Within GGA-PBEsol, Sr2Bi2O7 [Imma, No. 74] (under biaxial strain of -1% in the (010) plane) is found to have a volume per atom of 15 Å³/atom. CTe2 [Pa-3, No. 205] was studied in LDA, where its volume per atom equals 31 Å³/atom. Within GGA-PBEsol, Cs2MgH4 [I4/mmm] (-2.4% biaxial strain in the (100) plane) is found to have a volume per atom of 18 Å³/atom. As measured, unstrained Cs2MgH4 (Pnma) has a volume of 23.59 Å³/atom (diffraction). Within SevenNet-l3i5 (machine-learned potential), TiTaIr2 [Pm, No. 6] (remark: doubtful) is found to have a volume per atom of 16 Å³/atom. Within HSE12s, Sc6SnSiO2 [Fm-3m, No. 225] is found to have a volume per atom of 17 Å³/atom. Ba2PdAuP2 [P-6m2] (at 6 GPa) was studied in GGA-PBEsol, where its volume per atom equals 22 Å³/atom. Within HSE06, YAl2GaN4 [Pmm2] is found to have a volume per atom of 12 Å³/atom. MgIr2Sn2 [P-3m1] (-0.75% biaxial strain in the (11-20) plane) was studied in HSE06, where its volume per atom equals 18 Å³/atom. Within HSE06, K2ZrCl2I4 [C2/m, No. 12] is found to have a volume per atom of 40 Å³/atom. Within GGA-PBEsol, Y2IrCuC [P4/mmm, No. 123] is found to have a volume per atom of 18 Å³/atom. Within PET-MAD-S 1.6 (machine-learned potential), Al4N3P [P-43m, No. 215] is found to have a volume per atom of 13 Å³/atom. Ra2ZrSnO6 [Fm-3m, No. 225] was studied in PET-MAD-S 1.6 (machine-learned potential), where its volume per atom equals 15 Å³/atom.